orthorhombic AlSi2P5 (space group Cmc21, orthorhombic); DFT-r2SCAN; density: 2.95 g/cm³; energy above competing phases: 136 meV/atom; cohesive energy: 3.90 eV/atom; states at Fermi level: 0.06 per eV per atom
2H-BaNiO3 (space group P63/mmc); DFT-HSE06; calculated least direct gap: 3.26 eV
trigonal BeMg2As2 (space group P3m1, trigonal); DFT-HSE06; calculated least direct gap: 2.36 eV
rhombohedral TlSO3F (space group R-3m, rhombohedral); DFT-HSE06; calculated least direct gap: 5.99 eV
hexagonal CaKAs (space group P63/mmc, hexagonal); DFT-r2SCAN; net moment: 0.00 μB/atom
La(CN2)F (space group Cmcm); r2SCAN+rVV10; volume: 13.1 Å³/atom
triclinic V3NiS6 (space group P-1, triclinic); DFT-r2SCAN; largest atomic moment: 1.49 μB; magnetisation: 0.21 T; size of the spin polarisation at Fermi level: 100 %
rhombohedral Y3Lu2P4 (space group R-3m, rhombohedral); r2SCAN+rVV10; energy of formation: -1.61 eV/atom
monoclinic Cr2CuB2O10 (space group C2, monoclinic); DFT-PBE; largest atomic moment: 0.56 μB; magnetisation: 0.05 T; lead of parallel spins over the best other order: 0.0 meV per magnetic atom
hexagonal Sn2Rh3Sr (space group P6/mmm, hexagonal); DFT-r2SCAN; energy of formation: -0.60 eV/atom
tetragonal SnMgY (space group P4/nmm, tetragonal); DFT-PBE; density: 4.99 g/cm³; energy above competing phases: 68 meV/atom; cohesive energy: 3.49 eV/atom; states at Fermi level: 0.75 per eV per atom
NaCaFeF6 (space group P-31c); r2SCAN+U; energy of formation: -3.27 eV/atom
L21 SnZrNi2; DFT-r2SCAN; volume: 15.4 Å³/atom; vs experiment: volume 15.38 Å³/atom (diffraction)
orthorhombic ZrAg2Cs2Te4 (space group C222, orthorhombic); DFT-r2SCAN; density: 5.31 g/cm³; energy above competing phases: -50 meV/atom; cohesive energy: 3.39 eV/atom
tetragonal cuprous aluminate (space group I-4m2, tetragonal); DD-r2SCANH with spin-orbit coupling; calculated band gap: 3.95 eV
monoclinic BiCaS2I (space group C2/m, monoclinic); vdW-DF-cx; density: 5.18 g/cm³; energy above competing phases: 30 meV/atom